Simulation summary

orthorhombic Cd3 Cu2 Li1 Mg2 in No. 21 by DFT-r2SCAN => density of states within about 0.2 eV of the Fermi energy 0.226 states/eV per atom
triclinic O6 Ru1 Sc1 Sr2 in No. 2 by WC => density of states within about 0.2 eV of the Fermi energy 0.253 states/eV per atom, spin polarization ratio near the Fermi energy 40.73 %, largest local magnetic moment (spin contribution) 1.546 μ_B [expt.: O6 Ru1 Sc1 Sr2 (P21/c): ordered moment 1.97 μB (for Ru, 3 K, neutron powder diffraction)]
cubic SrTaO3, +1.5% equibiaxial strain in (110) by DFT-r2SCAN => density of states within about 0.2 eV of the Fermi energy 0.234 states/eV per atom, strain energy 5.268 meV atom⁻¹, half-trace of the in-plane stress tensor (compression negative) 4.318 GPa
tetragonal Co1 Ga5 U1 in No. 123 by WC => density of states within about 0.2 eV of the Fermi energy 0.653 states/eV per atom
BaLaPd2As2 in P-3m1 by DFT-HSE06 => density of states within about 0.2 eV of the Fermi energy 0.208 states/eV per atom
rhombohedral As1 Sc2 Te1 in No. 166 by r2SCAN+SOC => density of states within about 0.2 eV of the Fermi energy 0.466 states/eV per atom, average vF 4.658 10⁵ m/s
hexagonal B3 Ru2 in No. 194, external pressure of 15 GPa by r2SCAN+rVV10 => density of states within about 0.2 eV of the Fermi energy 0.177 states/eV per atom
trigonal Co4 Fe3 Ge2 in No. 164 by DFT-HSE06 => density of states within about 0.2 eV of the Fermi energy 0.175 states/eV per atom, spin polarization ratio near the Fermi energy 7.93 %, largest local magnetic moment (spin contribution) 3.337 μ_B
CeAu2Ga2 in I4/mmm, on the lattice of CeAu2Si2 by DFT-PBEsol (remark: doubtful) => density of states within about 0.2 eV of the Fermi energy 1.550 states/eV per atom, largest local magnetic moment (spin contribution) 0.508 μ_B
tetragonal Co2 N1 Pd1 V1 in No. 123 by DFT-PBEsol => density of states within about 0.2 eV of the Fermi energy 1.145 states/eV per atom, spin polarization ratio near the Fermi energy -26.99 %, largest local magnetic moment (spin contribution) 0.951 μ_B
orthorhombic Hg1 S1 Sn1 in No. 63 by MS-B86bl => density of states within about 0.2 eV of the Fermi energy 0.081 states/eV per atom
tetragonal Ba2 Ir1 O4 in No. 139, +0.8% equibiaxial strain in (100) by DFT-HSE06 => density of states within about 0.2 eV of the Fermi energy 0.352 states/eV per atom, strain energy 0.176 meV atom⁻¹, half-trace of the in-plane stress tensor (compression negative) 0.027 GPa
tetragonal Ge1 Pb1 Te6 in No. 123, +1.6% equibiaxial strain in (110) by DFT-r2SCAN => density of states within about 0.2 eV of the Fermi energy 0.385 states/eV per atom, half-trace of the in-plane stress tensor (compression negative) 0.779 GPa
tetragonal Fe1 In2 Rh4 Zn1 in No. 123 by DFT-r2SCAN => density of states within about 0.2 eV of the Fermi energy 0.199 states/eV per atom, spin polarization ratio near the Fermi energy -24.88 %, largest local magnetic moment (spin contribution) 3.499 μ_B, orbital magnetic moment μL of the most magnetic species 0.064 μ_B
tetragonal Co1 Ga2 Mg1 Rh4 in No. 123, applied [001]–[110] shear of +3.6% by DFT (LDA) => density of states within about 0.2 eV of the Fermi energy 0.807 states/eV per atom, spin polarization ratio near the Fermi energy -53.89 %, largest local magnetic moment (spin contribution) 1.923 μ_B, strain energy 6.390 meV atom⁻¹, shear component of the stress tensor 4.373 GPa
monoclinic Ir2 W1 in No. 12 by vdW-DF-C09 => density of states within about 0.2 eV of the Fermi energy 0.788 states/eV per atom